{"formula": "WMo3Se2Te6", "sg": "P-6m2, hexagonal", "case": "under +2.25% shear between [11-20] and [1-100]", "xc": "PBE0@PBE", "calculated band gap [eV]": 1.44}
{"formula": "SnWS2Se2", "sg": "Cm, monoclinic", "xc": "r2SCAN", "remark": "doubtful", "density of states within about 0.2 eV of the Fermi level [states/eV per atom]": 0.228}
{"formula": "HfO2", "sg": "Pca21", "case": "+1.5% biaxial strain in the (001) plane", "xc": "HSE06@PBE", "calculated band gap [eV]": 6.25, "expt.": "unstrained HfO2 (amorphous): band gap = 5.7 eV (electron energy loss spectroscopy)"}
{"formula": "SiO2", "sg": "P6222", "case": "+2% biaxial strain in the (11-20) plane, other dimensions held", "xc": "r2SCAN", "calculated smallest direct gap [eV]": 6.280, "expt.": "unstrained SiO2 (P42/mnm): optical gap = 8.75 eV (single crystal, 290 K, optical absorption threshold)"}
{"formula": "InGa2AlO6", "sg": "R3, rhombohedral", "case": "uniaxial ε_[1-100] = +1%, ε⊥ = 0", "xc": "HSE06@PBE", "calculated band gap [eV]": 4.21}
{"formula": "TaMoC2", "sg": "P4/mmm", "case": "-2% uniaxial strain along [110]", "xc": "PBE", "density of states within about 0.2 eV of the Fermi level [states/eV per atom]": 0.474, "energy relative to the unstrained cell [meV/atom]": 9.337, "uniaxial stress, positive in tension [GPa]": -14.28}
{"formula": "MnRu6Al", "sg": "P4/mmm", "xc": "PET-OMat-S (machine-learned potential)", "bulk modulus [GPa]": 230}
{"formula": "InGaS2", "sg": "P-3m1", "xc": "PBE+D3(BJ)", "energy of formation [eV per atom]": -0.62}
{"formula": "W2MoSi6", "sg": "C222, orthorhombic", "case": "(010)-plane biaxial strain: -3%", "xc": "PBE", "volume [Å³ per atom]": 13.0}
{"formula": "Sr2ZrSnO6", "sg": "P4/m", "xc": "rigid-ion Morse (force field)", "shear modulus (Hill average) [GPa]": 94.99, "Young's modulus (Hill average) [GPa]": 236.8, "elastic constant C11 [GPa]": 250.6, "elastic constant C12 [GPa]": 98.24, "elastic constant C13 [GPa]": 89.92, "elastic constant C33 [GPa]": 356.0}
{"formula": "Li2Sn", "sg": "Fm-3m, cubic", "xc": "PET-OMAD-S (machine-learned potential)", "remark": "without LO-TO splitting", "top optical phonon [cm⁻¹]": 272}
{"formula": "SrHBr (strontium hydride bromide)", "sg": "P4/nmm, tetragonal", "case": "fixed SrHI cell", "xc": "PBE+D3(BJ)", "remark": "without LO-TO splitting", "top optical phonon [cm⁻¹]": 882}
{"formula": "Pb2InNbO6", "sg": "Amm2", "xc": "revPBE", "remark": "doubtful: it includes the strain energy of another functional's geometry", "energy of formation [eV per atom]": -1.67}
{"formula": "MnP-type chromium phosphide", "sg": "Pnma, orthorhombic", "xc": "LDA (VWN)", "density of states within about 0.2 eV of the Fermi level [states/eV per atom]": 0.826}
{"formula": "Hf2N2S", "sg": "P6_3/mmc, hexagonal", "xc": "PET-OMAD-S (machine-learned potential)", "energy of formation [eV per atom]": -1.90}
{"formula": "Ga2AlAsSb2", "sg": "Imm2, orthorhombic", "xc": "PBE", "calculated band gap [eV]": 0.60}
{"formula": "rutile (titanium dioxide)", "case": "under 12 GPa", "xc": "LDA", "hole mass (harmonic mean over directions) [m_e]": 2.184, "expt.": "TiO2 (anatase, I41/amd) at ambient pressure: hole mass = 0.8 m_e"}
{"formula": "BiSbTe3", "sg": "P2/m", "case": "+3% uniaxial strain along [010], other dimensions held", "xc": "r2SCAN+rVV10", "calculated band gap [eV]": 0.26}
{"formula": "NbSiC2", "sg": "P3m1, trigonal", "xc": "PBEsol", "volume [Å³ per atom]": 12.2}
{"formula": "ordered Ga1.5In0.5O3", "sg": "Cm, monoclinic", "xc": "HSE06@PBE", "calculated smallest direct gap [eV]": 3.302, "expt.": "Ga1.5In0.5O3 (alloy, monoclinic beta-Ga2O3 type (dominant), C2/m): band gap = 4.55 eV (film)"}
{"formula": "Hf3W3Sb2", "sg": "R32", "xc": "PBE", "density of states within about 0.2 eV of the Fermi level [states/eV per atom]": 0.438}
{"formula": "SrTiO3", "sg": "Imma", "case": "-2.4% biaxial strain in the (001) plane, other dimensions held", "xc": "PBE", "remark": "without LO-TO splitting", "top optical phonon [cm⁻¹]": 840, "expt.": "unstrained SrTiO3 (cubic perovskite, Pm-3m): highest zone-centre phonon = 546 cm⁻¹ (earlier experimental reports)"}
{"formula": "TaWMo2S8", "sg": "Pmm2, orthorhombic", "case": "+3.6% uniaxial strain parallel to [100]", "xc": "LDA", "density of states within about 0.4 eV of the Fermi level [states/eV per atom]": 0.220}
{"formula": "ordered AlAs0.5Sb0.5", "sg": "R3m, rhombohedral", "xc": "PBE+D3(BJ)", "mean electron mass [electron masses]": 0.11}